- Sn6C5Ge (P3m1), pressure: 2 GPa: revTPSS density of states within about 0.4 eV of the Fermi energy 0.153 states/eV per atom
- cuprite copper(I) oxide, +3% (111) biaxial strain: r²SCAN (remark: doubtful: it includes the strain energy of another functional's geometry) strain energy Es 6.980 meV per atom
- 4H-silicon carbide, +2% strain applied along the [0001] axis: GFN1-xTB (tight binding) direction-averaged hole mass mh (harmonic mean) 1.006 m₀, strain energy Es 5.844 meV per atom, uniaxial stress (tension positive) 8.270 GPa; vs lab value: unstrained SiC (4H, P63mc): hole mass = 1 m_e (density-of-states)
- BaSrHf2O6 (P4/mmm): r²SCAN a-axis lattice constant 5.867 angstrom, lattice constant c 4.146 angstrom, ρ 7.888 g/cc, avg. NN distance rNN 2.244 angstrom
- GeBi2Te4, sheet, +2% uniaxial strain along a shortest lattice vector, other dimensions held: PET-OMAD-S (machine-learned potential) strain energy Es 1.555 meV per atom, uniaxial membrane stress (negative in compression) 1.103 N/m
- Hf2TiTaN4 (P2/m): MACE-MPA-0 (machine-learned potential) Hill shear modulus 114.3 GPa, Young's modulus (Voigt–Reuss–Hill average) 302.0 GPa, Poisson's ratio (Voigt–Reuss–Hill average) 0.321, longitudinal sound speed in the polycrystalline material 5.969 km/s, transverse acoustic velocity vT in polycrystalline form 3.064 km/s, elastic Debye temperature θD 460.2 K
- Nb2CN (Pmm2), +1% (100) biaxial strain: SevenNet-l3i5 (machine-learned potential) strain energy Es 3.852 meV per atom, mean biaxial stress (tension positive) 5.318 GPa
- Ga5YN6 (Cm): vdW-DF-C09 direction-averaged hole mass mh (harmonic mean) 1.408 m₀
- CoCu3 (Fm-3m): LDA (remark: doubtful) formation energy per atom 0.21 eV per atom
- Fe3TlTe3 (P63/m): r²SCAN density of states within about 0.4 eV of the Fermi energy 0.688 states/eV per atom, electron spin polarization in an energy window around EF 0.66 %, maximum spin magnetic moment on a single atom 2.548 μ_B
- PdFe (Pm-3m), using the CoFe cell parameters: PW91 magnetization M 1.46 μ_B/atom; vs lab value: unstrained Fe0.5Pd0.5 (alloy, Fm-3m): saturation moment per atom = 1.604 μB
- ScInN2 (P4/mmm): MACE-MPA-0 (machine-learned potential) compression modulus 181 GPa